{"formula": "LiBr", "case": "2D sheet", "xc": "LAK", "E_vac − E_VBM [eV]": 7.81}
{"formula": "In2AlN2As", "sg": "Pm", "case": "on the lattice of In2AlN2P", "xc": "GGA-PBEsol", "density of states N(E) averaged over approximately EF ± 0.4 eV [states/eV per atom]": 0.097}
{"formula": "zinc-blende GaSb", "sg": "F-43m", "case": "-2% biaxial strain in the (001) plane", "xc": "GGA-PBE", "strain-induced change in total energy [meV/atom]": 6.284, "average of the two in-plane principal stresses (tension taken as positive) [GPa]": -1.663}
{"formula": "FeCoCuPb", "sg": "F-43m", "xc": "WC", "remark": "doubtful", "density of states N(E) averaged over approximately EF ± 0.2 eV [states/eV per atom]": 0.420, "spin polarization near EF [%]": -4.66}
{"formula": "RuIrCo", "sg": "P3m1, no. 156", "xc": "vdW-DF-C09", "theoretical VBM–CBM gap [eV]": 0.00}
{"formula": "PbP", "sg": "C2/m, no. 12", "xc": "LAK", "remark": "doubtful: it includes the strain energy of another functional's geometry", "formation energy [eV atom⁻¹]": 0.09}
{"formula": "ZrSiO₄", "sg": "Cmmm, no. 65", "xc": "PET-OMAD-S (machine-learned potential)", "atomic volume [A^3/atom]": 10.3, "observed": "ZrSiO4 (I41/amd): volume = 10.91 Å³/atom (diffraction)"}
{"formula": "Na₂H₆SeSO₁₀", "sg": "P1, no. 1", "xc": "r²SCAN", "atomic volume [A^3/atom]": 11.1}
{"formula": "GaScAl₂O₆", "sg": "R3, no. 146", "xc": "GGA-PBE", "atomic volume [A^3/atom]": 9.9}
{"formula": "HgGa₂S₄", "sg": "P4̄2m, no. 111", "xc": "LDA", "remark": "doubtful: it includes the strain energy of another functional's geometry", "formation energy [eV atom⁻¹]": -0.68}
{"formula": "PtNiSi₄", "sg": "R3̄m, no. 166", "case": "pressure: 2.5 GPa", "xc": "rev-vdW-DF2", "density of states N(E) averaged over approximately EF ± 0.2 eV [states/eV per atom]": 0.322}
{"formula": "K₂LiVS₄", "sg": "Fddd, no. 70", "xc": "PET-MAD-S 1.6 (machine-learned potential)", "atomic volume [A^3/atom]": 25.7}
{"formula": "Rb₂CO₃", "sg": "P6₃/mcm, no. 193", "xc": "GGA-PBE", "harmonic mean of the directional hole effective masses [m0]": 2.886}
{"formula": "ordered Cd₀.₂₅Zn₀.₇₅O", "sg": "P4/mmm, no. 123", "xc": "GGA-PBEsol", "remark": "without LO-TO splitting", "ω_max(Γ) [cm⁻¹]": 508}
{"formula": "cubic ZnS", "xc": "r²SCAN", "melting temperature [K]": 1791, "observed": "ZnS (phase not stated): melting point = 1850 °C (Ag- or Cu-activated phosphor)"}
{"formula": "Ti₂HfCN₂", "sg": "Immm, no. 71", "xc": "GGA-PBE", "density of states N(E) averaged over approximately EF ± 0.2 eV [states/eV per atom]": 0.336}